## RuYAsO (#129)
PBEsol results
volume: 15.9 Å³/atom

## zinc selenite (ZnSeO<sub>3</sub>) (#62)
HSE06 results
net moment: 0.00 μB/atom

## K₂TiOF₄ (#123)
r2SCAN results
net moment: 0.00 μB/atom

## Cs2CaCl4 (I4/mmm)
r2SCAN results
electronic permittivity: 2.51

## intermetallic SrMg<sub>5</sub>Sn<sub>3</sub> (#38)
r2SCAN results
highest vibration at Γ, without the longitudinal shift: 272 cm⁻¹
lowest optical vibration: 68 cm⁻¹
frequency of Sr in step with its own copies: 120 cm⁻¹

## NaCdAsTe3 (R3m)
r2SCAN results
energy of formation: -0.43 eV/atom

## Ba3Ge3I2 (C2/m)
r2SCAN+rVV10 results
net moment: 0.00 μB/atom

## alpha-GeTe (R3m)
r2SCAN+rVV10 results
density: 6.12 g/cm³
cohesive energy: 3.33 eV/atom
lab value: density 6.14 g/cm³, cohesive energy 589 kJ/mol (heats of formation)

## potassium sodium tin bromide (KNaSn<sub>2</sub>Br<sub>6</sub>) (#146)
HSE06 results
computed band gap: 2.77 eV

## intermetallic YBe<sub>2</sub>Al<sub>2</sub> (#139)
PBEsol results
phonon-limited resistivity at 300 K: 9.7 μΩ cm

## Li<sub>8</sub>OF<sub>3</sub> (#166)
r2SCAN+rVV10 results
spin polarisation of the current, negative for the minority spin: 0.0 %

## calcium beryllium phosphide (CaBe<sub>2</sub>P<sub>2</sub>) (#164)
HSE06 results
computed band gap: 1.37 eV

## potassium zirconium molybdenum nitride (K<sub>2</sub>ZrMoN<sub>4</sub>) (#82)
r2SCAN results
electron mass in the lightest direction: 0.77 mₑ
electron mass in the heaviest direction: 1.38 mₑ
density-of-states mass of the electrons: 1.39 mₑ
electrons' distance to the next band at their edge: 0.84 eV
electrons' least distance to the next band, among the states near their edge: 0.65 eV
distance from the electrons' edge to the other spin's: 0.00 eV

## Tl<sub>2</sub>KBS<sub>3</sub> (#8)
r2SCAN results
net moment: 0.00 μB/atom

## Rh4PbBi (P-6m2)
r2SCAN results
net moment: 0.00 μB/atom

## intermetallic Li<sub>2</sub>MgZnGa<sub>2</sub> (#141)
r2SCAN results
volume: 15.6 Å³/atom

## strontium palladium phosphide (SrPd<sub>9</sub>P<sub>5</sub>) (#194)
r2SCAN results
lowest optical vibration: 14 cm⁻¹
highest vibration at Γ, without the longitudinal shift: 430 cm⁻¹
frequency of Sr in step with its own copies: 43 cm⁻¹

## AgBaTeF (P4/nmm)
an independent-particle absorption spectrum (r2SCAN+rVV10, shifted to HSE06's gap) results
birefringence at 589 nm: 0.116
refractive index at 589 nm: 2.65
computed height of the onset of absorption above the band gap: 0.05 eV

## Ca3GeS4 (R3m)
an optimally tuned hybrid (PBE-based, with a spin-orbit correction) results
computed excess of the least direct gap over the band gap, by the optimally tuned hybrid: 0.00 eV

## intermetallic Sc<sub>2</sub>Ni<sub>4</sub>CdPb (#123)
r2SCAN results
net moment: 0.00 μB/atom

## mercury gallium selenide (HgGa<sub>2</sub>Se<sub>4</sub>) (#121)
HSE06 results
computed band gap: 1.65 eV
lab value: HgGa2Se4 (I-4): band gap 1.95 eV

## Rh<sub>2</sub>BaGeAs (#107)
r2SCAN results
energy of formation: -0.89 eV/atom

## Na3Br3(ClO2)2 (C2/m)
r2SCAN results
volume: 21.3 Å³/atom

## cesium thallium rhodium fluoride (Cs<sub>2</sub>TlRhF<sub>6</sub>) (#225)
r2SCAN results
volume: 19.6 Å³/atom

## barium magnesium mercury phosphide (BaMgHgP) (#129)
r2SCAN+rVV10 results
volume: 27.4 Å³/atom

## intermetallic YNi<sub>2</sub>Be<sub>2</sub> (#139)
r2SCAN+rVV10 results
volume: 13.2 Å³/atom

## calcium gallium arsenide (CaGa<sub>2</sub>As<sub>2</sub>) (#166)
HSE06 results
volume: 23.1 Å³/atom

## barium lead zirconium oxide (BaPbZr<sub>2</sub>O<sub>6</sub>) (#38)
HSE06 results
remark: without LO-TO splitting
top optical phonon: 721 cm-1

## Mo<sub>5</sub>SiP<sub>2</sub> (#140)
r2SCAN results
density: 8.50 g/cm³
energy above competing phases: 135 meV/atom
cohesive energy: 5.33 eV/atom
states at Fermi level: 0.93 per eV per atom

## LuYB<sub>2</sub>O<sub>6</sub> (#148)
r2SCAN results
net moment: 0.00 μB/atom

## molybdenum cobalt gallium boride (Mo<sub>2</sub>CoGa<sub>2</sub>B<sub>2</sub>) (#65)
r2SCAN results
remark: the magnetic order is undecided
net moment: 0.07 μB/atom

## La<sub>2</sub>PI (#166)
anisotropic Eliashberg theory in PBEsol results
superconducting temperature by anisotropic Eliashberg theory: 0.0 K